{"compound": "Pd3AgCu4In4", "space_group": "P3m1", "method": "PBEsol", "cell volume per atom [A^3/atom]": 15.7}
{"compound": "Sc2HfRu3", "space_group": "P4/mmm", "method": "WC", "near-Fermi-level density of states (DOS, window half-width ≈ 0.2 eV) [states/eV per atom]": 0.640}
{"compound": "Ta10Ge7(11-20) surface", "space_group": "P-31m", "system": "7.7-Å-thick slab", "method": "r²SCAN+rVV10+SOC", "calculated bandgap [eV]": 0.00}
{"compound": "Fe2C", "space_group": "Pbcm", "method": "PBEsol+DMFT", "max. long-lived d moment (PM state) [Bohr magnetons]": 1.516, "largest instantaneous d-shell magnetic moment [Bohr magnetons]": 2.226, "quasiparticle mass renormalization": 2.665}
{"compound": "CoRuAg3Cu3", "space_group": "P2/m", "method": "HSE12", "magnetic moment per atom [Bohr magnetons per atom]": 0.39}
{"compound": "SrIn2P2", "space_group": "R-3m", "method": "PET-OMAD-S (machine-learned potential)", "cell volume per atom [A^3/atom]": 25.7, "experiment": "SrIn2P2 (P63/mmc): volume = 25.86 Å³/atom (90 K, diffraction)"}
{"compound": "AgCu2Sn4", "system": "thin film exposing the (10-11) face, slab thickness of about 7 Å, indexed in the ordered cell, Sn atoms nearest the surface replaced with Al", "method": "LDA", "WF [eV]": 4.18}
{"compound": "Na2SrSnCl6", "space_group": "R3", "system": "K at the Na position (site 1 of 2), 1 in every 8 substituted", "method": "r²SCAN+rVV10", "ΔE_sub [eV]": -0.14}
{"compound": "MnS6F2", "space_group": "C2/m", "system": "ultrathin sheet, 1 layer thick", "method": "SOGGA", "remark": "not the ground state; doubtful: it includes the strain energy of another functional's geometry", "enthalpy of formation [eV/atom]": -0.55}
{"compound": "ScZrGe(001) surface", "space_group": "P4/nmm", "system": "22.5-Å-thick slab", "method": "r²SCAN+rVV10", "near-Fermi-level density of states (DOS, window half-width ≈ 0.2 eV) [states/eV per atom]": 0.584}
{"compound": "Ta2VSi2", "space_group": "P4/mbm", "method": "WC", "near-Fermi-level density of states (DOS, window half-width ≈ 0.2 eV) [states/eV per atom]": 0.725}
{"compound": "PtNi2Cu3", "space_group": "P-6m2", "method": "EAM (force field)", "bulk elastic modulus [GPa]": 140}